First-principles data

Au (Fm-3m)
functional: MS1
volume: 16.9 Å³ per atom
experimental value: volume 16.88 Å³/atom (293 K, diffraction)

MgV2O4 (Cmcm)
functional: r²SCAN
volume: 9.6 Å³ per atom
experimental value: MgV2O4 (Fd-3m): volume 10.66 Å³/atom (diffraction)